Compound & Space group & Functional & Remark & Volume per atom [Å³ per atom] & experimental value \\
\hline
La$_2$RhAs$_2$ & P6$_3$/mmc, no. 194 & r2SCAN+rVV10 & - & 24.8 & - \\
Hf$_4$CN & Cmmm, no. 65 & PBEsol & - & 15.5 & - \\
LuPtAl & Pnma & PBEsol & - & 18.4 & - \\
LuWN$_3$ & C2/c, no. 15 & r2SCAN & - & 14.9 & - \\
SrAlP$_2$O$_8$ & C2/m, no. 12 & SevenNet-0 (machine-learned potential) & - & 13.0 & - \\
Ta2WN3 & P-6m2 & PBEsol & - & 10.4 & - \\
La$_4$Y$_4$Sc & I4/mmm, no. 139 & PBEsol & - & 31.7 & - \\
VPt$_8$ & I4/mmm, no. 139 & HISS & - & 14.6 & - \\
HfNb2TiO8 & Imm2 & MACE-MPA-0 (machine-learned potential) & - & 12.1 & - \\
CoCuCrS$_4$ & P222, no. 16 & LDA & doubtful & 18.0 & - \\
rutile hafnia & P4$_2$/mnm, no. 136 & r2SCAN & - & 12.4 & HfO2 (P21/c): volume = 11.53 Å³/atom (diffraction) \\
Mn$_2$FeNiGe$_2$ & Amm2, no. 38 & PBEsol & - & 11.8 & - \\
Ti4Rh8NiPd3 & I4/mmm & PET-OMat-S (machine-learned potential) & - & 14.2 & - \\
Cs$_2$Rb$_2$TeSe & Imma, no. 74 & r2SCAN & - & 51.2 & - \\
MgGaAlSe2TeS & P1 & PET-MAD-S 1.6 (machine-learned potential) & - & 26.4 & - \\
Mg2Pt3Si & R-3m & SevenNet-0 (machine-learned potential) & - & 16.3 & - \\
HfTiS4 & P21 & PBEsol & - & 18.2 & - \\
KBaMo6Te6 & P-6 & PBEsol & - & 25.4 & - \\
La$_4$Fe$_3$CoSn$_4$N$_4$ & I-42m, no. 121 & PBEsol & - & 17.8 & - \\
KAu$_3$Sn$_3$ & Pmmn, no. 59 & r2SCAN+SOC & - & 24.1 & volume = 23.64 Å³/atom (293 K, diffraction) \\
CaAl2Te4 & P4/nbm & GAM & - & 34.2 & - \\
V$_2$Ru$_2$Ga & Cmcm, no. 63 & r2SCAN+SOC & - & 13.4 & - \\
Ca$_4$BiAsO & Cmcm, no. 63 & SevenNet-l3i5+D3(BJ) (machine-learned potential) & - & 24.3 & - \\
Ni$_4$In$_6$BiSb & Amm2, no. 38 & PBEsol & - & 18.5 & - \\
Mg$_2$SiGePAs$_3$ & P1, no. 1 & HSE06 & - & 23.3 & - \\
HfTiBr$_5$I & Cm, no. 8 & r2SCAN+D3(BJ) & - & 32.2 & - \\
RaCd$_2$As$_2$ & P-3m1, no. 164 & PBEsol & - & 27.8 & - \\
NaNdO2 & I41/amd & CHGNet 0.3.0 (machine-learned potential) & - & 15.7 & - \\
GeSi$_5$C$_2$ & P3m1, no. 156 & r2SCAN & - & 15.1 & - \\
lithium gallium sulfide & Cm, no. 8 & LDA & - & 17.1 & LiGaS2 (Pna21): volume = 20.01 Å³/atom (diffraction) \\
PdCu5Ag3 & Imm2 & r2SCAN & - & 13.9 & - \\
CdHgTe2 & Pmn21 & MS-PBEl & - & 37.4 & - \\